PBE+D3(BJ) run on W₃MoSe₈ (space group Pmm2, #25) finished: computed energy gap = 0.8 eV
r²SCAN+D3(BJ) run on TaPtSe4 (space group P2/m), on the lattice of TaPtS4 finished: computed energy gap = 0.0 eV
PBE+SOC run on ceria (CeO₂) (space group Fm3̄m, #225), (111) plane strained biaxially by +1.5%, remaining dimensions unchanged finished: computed energy gap = 1.8 eV; vs observed: unstrained CeO2 (Fm-3m): band gap = 3.19 eV
r2SCAN run on Al2ScInN4 (space group R3m) finished: computed energy gap = 2.0 eV
GW (G0W0 from PBE) run on AgAsNF (space group R3m, #160) finished: computed energy gap = 1.3 eV
HSE06@PBE run on Sr₂AlBiO₆ (space group Fm3̄m, #225) finished: computed energy gap = 1.9 eV
PBE run on ZnSe (space group F-43m), on the lattice of ZnS finished: computed energy gap = 1.8 eV; vs observed: unstrained ZnSe (phase not stated): band gap = 2.7 eV (300 K, direct; zincblende and wurtzite not distinguished)
HSE06@PBE run on K₂PtBr₆ (space group Fm3̄m, #225), under 2 GPa pressure finished: computed energy gap = 1.6 eV
PBE run on RbK2Mn2F7 (space group I4/mmm), +1% biaxial strain in the (001) plane (remark: not the ground state) finished: computed energy gap = 1.7 eV
AM05 run on GeSi₄C₅ (space group I4̄m2, #119) finished: computed energy gap = 1.3 eV
HSEsol run on InGaZnO4 (space group R3m), +1% biaxial strain in the (0001) plane finished: computed energy gap = 2.9 eV; vs observed: unstrained InGaZnO4 (R-3m): band gap = 3.27 eV (powder, optical gap)
PBEsol run on HfZr₃AlN₃ (space group P6̄m2, #187) finished: computed energy gap = 0.0 eV
HSE06@PBE run on H₄MgCdO₄, isolated sheet, +1% equibiaxial in-plane strain finished: computed energy gap = 4.2 eV
GW (G0W0 from PBE) run on antiperovskite Li₃OBr (space group Pm3̄m, #221) finished: computed energy gap = 6.4 eV
PBE run on GdGa₂AlO₆ (space group Cm, #8), constrained to the InGa₂AlO₆ lattice finished: computed energy gap = 2.8 eV
PBE0@PBE run on Li₂Zn₃Te₄ (space group P4̄3m, #215), -1.6% equibiaxial strain in (111) finished: computed energy gap = 3.0 eV
r2SCAN run on MnPtO₃ (space group R3c, #161) (remark: doubtful: so small a gap may close between the k-points) finished: computed energy gap = 0.1 eV
r2SCAN run on Na2PtO2 (space group Immm), +1.5% uniaxial strain along [001] finished: computed energy gap = 1.9 eV
PBEsol run on InGa₅P₂As₄ (space group Pm, #6) finished: computed energy gap = 0.5 eV
r2SCAN run on Pb₃ZrTi₂O₉ (space group Pm, #6), [100]–[010] shear strain: +3% finished: computed energy gap = 2.5 eV
LDA run on BaPbZr₂O₆ (space group Cm, #8), -0.75% equibiaxial strain in (100) finished: computed energy gap = 3.4 eV
LDA run on CO₂ (space group C2/c, #15) finished: computed energy gap = 7.0 eV
revPBE run on GaNbC₂ (space group P3m1, #156) finished: computed energy gap = 0.0 eV
r2SCAN run on TaS₂, isolated sheet, +1% equibiaxial in-plane strain finished: computed energy gap = 0.0 eV